{"compound": "hexagonal CaNi3Al2", "space_group": "#191", "method": "PET-OMat-S (machine-learned potential)", "atomic volume [Å3/atom]": 15.1}
{"compound": "rhombohedral B2Al3P2As3", "space_group": "#160", "method": "PET-MAD-S 1.6 (machine-learned potential)", "atomic volume [Å3/atom]": 18.2}
{"compound": "orthorhombic RhPtAl2", "space_group": "#47", "method": "MACE-MPA-0 (machine-learned potential)", "atomic volume [Å3/atom]": 14.1}
{"compound": "rhombohedral MgInGaO4", "space_group": "#160", "system": "-2% biaxial strain parallel to (0001)", "method": "SevenNet-l3i5 (machine-learned potential)", "atomic volume [Å3/atom]": 11.8}
{"compound": "SiGe5", "space_group": "P63mc", "method": "PET-OMAD-S (machine-learned potential)", "atomic volume [Å3/atom]": 22.2}
{"compound": "hexagonal NaCaAt3", "space_group": "#194", "method": "PET-MAD-S 1.6 (machine-learned potential)", "atomic volume [Å3/atom]": 48.1}
{"compound": "orthorhombic HfIrCuAl", "space_group": "#44", "method": "DFT-HSE06", "atomic volume [Å3/atom]": 15.4}
{"compound": "monoclinic Rh4As4SeS3", "space_group": "#8", "method": "DFT-r2SCAN", "atomic volume [Å3/atom]": 17.2}
{"compound": "tetragonal LaTaO4", "space_group": "#141", "method": "DFT-PBEsol", "atomic volume [Å3/atom]": 16.3, "measured": "LaTaO4 (Cmc21): volume 13.70 Å³/atom (diffraction)"}
{"compound": "orthorhombic Sc2NiAs", "space_group": "#38", "system": "-2% biaxial strain parallel to (001)", "method": "DFT-HSE06", "atomic volume [Å3/atom]": 17.2}
{"compound": "cubic ordered Cd0.25Hg0.75S", "space_group": "#215", "method": "AM05", "atomic volume [Å3/atom]": 25.8}
{"compound": "orthorhombic CuSi2P3", "space_group": "#44", "system": "P = 9 GPa", "method": "SOGGA", "atomic volume [Å3/atom]": 16.3}